Crystal, Space group, System, Theory, Remark, Result, measured
CrFeAs, P-62m, -, GGA-PBE, not the ground state, DOS near E_F (about ±0.2 eV) 0.925 states/eV per atom; degree of spin polarisation around E_F 26.51 %; largest single-site spin moment (m_max) 2.392 Bohr magnetons, "ordered moment 0.89 μB (single crystal, for Cr, 2.5 K, single-crystal neutron diffraction)"
IrCo3, P-6m2, -, GGA-PBEsol, -, DOS near E_F (about ±0.2 eV) 1.205 states/eV per atom; mean magnitude of the group velocity on the Fermi surface 2.738 10⁵ m/s; degree of spin polarisation around E_F -15.04 %; largest single-site spin moment (m_max) 1.765 Bohr magnetons, -
niobium(IV) oxide, -, "nanosheet, +1% equibiaxial in-plane strain", MS2, -, DOS near E_F (about ±0.2 eV) 0.757 states/eV per atom; total energy per atom referenced to zero strain 4.167 meV per atom; average in-plane stress (tensile positive) 2.843 N/m, -
ZrTi3Si4, Pm, +1.2% (100) biaxial strain, GGA-PBE, -, DOS near E_F (about ±0.2 eV) 0.315 states/eV per atom; total energy per atom referenced to zero strain 4.131 meV per atom; average in-plane stress (σ_xx + σ_yy)/2 (tensile > 0) 3.464 GPa, -
titanium monosilicide, Cmmm, uniaxially strained by -0.8% along [001], r2SCAN meta-GGA, -, DOS near E_F (about ±0.2 eV) 0.548 states/eV per atom, -
Cu2ZrN2, P-3m1, -, revPBE, doubtful, DOS near E_F (about ±0.2 eV) 0.025 states/eV per atom, -
CrFeB4, P-6m2, -1% uniaxial strain along [1-100], PW91, -, DOS near E_F (about ±0.2 eV) 0.473 states/eV per atom, -
ferrous sulfide, P4/nmm, at a pressure of 2 GPa, DFT-LDA, doubtful, DOS near E_F (about ±0.2 eV) 0.534 states/eV per atom; mean magnitude of the group velocity on the Fermi surface 3.152 10⁵ m/s, -
Fe4CoNi, Pm, +2.25% shear strain between [100] and [010], GGA-PBEsol, -, DOS near E_F (about ±0.2 eV) 0.931 states/eV per atom; degree of spin polarisation around E_F -34.19 %; largest single-site spin moment (m_max) 2.521 Bohr magnetons; total energy per atom referenced to zero strain 1.300 meV per atom; τ_shear 1.711 GPa, -
rock-salt InAs, Fm-3m, -, r2SCAN meta-GGA, -, DOS near E_F (about ±0.2 eV) 0.542 states/eV per atom; mean magnitude of the group velocity on the Fermi surface 7.884 10⁵ m/s; G_H 32.48 GPa; aggregate Young's modulus Y (VRH) 84.71 GPa; c11 145.0 GPa; c12 35.55 GPa, "InAs (F-43m): shear modulus 28 GPa, Young's modulus 74 GPa"
Ti2Ta3C3Sn2, P3m1, -, GGA-PBE, -, DOS near E_F (about ±0.2 eV) 0.758 states/eV per atom; degree of spin polarisation around E_F 29.42 %; largest single-site spin moment (m_max) 0.810 Bohr magnetons, -
Li2CrSe2, P-4m2, -, GGA-PBEsol, -, DOS near E_F (about ±0.2 eV) 0.412 states/eV per atom; degree of spin polarisation around E_F 100 %; largest single-site spin moment (m_max) 3.530 Bohr magnetons, -
Ga2AlN2Sb, Cm, -, GGA-PBE, -, DOS near E_F (about ±0.2 eV) 0.208 states/eV per atom, -
TiAg, Pm-3m, -, DFT-LDA, -, DOS near E_F (about ±0.2 eV) 1.183 states/eV per atom; mean magnitude of the group velocity on the Fermi surface 2.625 10⁵ m/s; degree of spin polarisation around E_F 0.94 %; largest single-site spin moment (m_max) 0.730 Bohr magnetons, -
cubic perovskite potassium bismuthate, -, -, SCAN, -, DOS near E_F (about ±0.2 eV) 0.310 states/eV per atom, -
MnRh6Co, P-6m2, -, GGA-PBE, -, DOS near E_F (about ±0.2 eV) 1.411 states/eV per atom; degree of spin polarisation around E_F -20.61 %; largest single-site spin moment (m_max) 3.039 Bohr magnetons, -